| Compound | Space group | System | Method | Remark | Result | lab value |
|---|---|---|---|---|---|---|
| PtNiZn₂(110) surface | Pmmm | d_slab = 4.3 Å | PET-OMat-S (machine-learned potential) | - | E_surf 1.24 J/m^2 | - |
| tantalum(V) oxide(010) surface | Cmmm | d_slab = 13.1 Å | vdW-DF2 | - | E_surf 0.72 J/m^2 | - |
| Cs₂LiVO₄ | Cmc2₁ | - | r2SCAN+rVV10 | doubtful | orientationally averaged effective hole mass (harmonic average) 4.414 mₑ | - |
| Cd₂HgCl₆ | C2/m | atomically thin sheet, 2 ML | PBE+D3(BJ) | - | mean nearest-neighbour distance 2.662 Å; vertical distance between the top and bottom atoms 8.848 Å; mean layer spacing 5.896 Å | - |
| Zn₃STe₂(010) surface | Cm | d_slab = 6.3 Å | Stillinger-Weber (force field) | - | E_surf 0.84 J/m^2 | - |
| SrRu₂As₂(100) surface | I4/mmm | d_slab = 6.3 Å | DFT-PBEsol | - | mean nearest-neighbour distance 2.560 Å; film thickness measured between the outermost atomic centers 4.322 Å; minimum nearest-neighbour distance 2.349 Å | - |
| CdNiSe2 | R3m | (11-20) surface, 6.1 Å film | PET-OMat-S (machine-learned potential) | - | E_surf 0.29 J/m^2 | - |
| BaPtSi₃(100) surface | I4mm | d_slab = 4.4 Å | DFT-PBEsol | - | calculated Eg 0.00 eV | bulk BaPtSi3 (I4mm): band gap = 0 eV (a metal, no gap) |
| Ag₂CuAl₂ | Immm | - | DFT-PBE | - | calculated Eg 0.00 eV | - |
| SbI₃F₈ | P-1 | - | PBE+D3(BJ) | - | calculated Eg 1.54 eV | - |
| indium(III) phosphide | - | - | DFT (LDA) | - | calculated smallest valence-to-conduction band gap at the same k-point 0.434 eV | band gap = 1.35 eV (sphalerite, at Γ) |
| GaZn | Fmm2 | - | DFT-PBE | - | density 6.190 g/cm3; mean nearest-neighbour distance 2.481 Å; Zn–neighbour distance averaged over the 7 closest atoms 2.745 Å | - |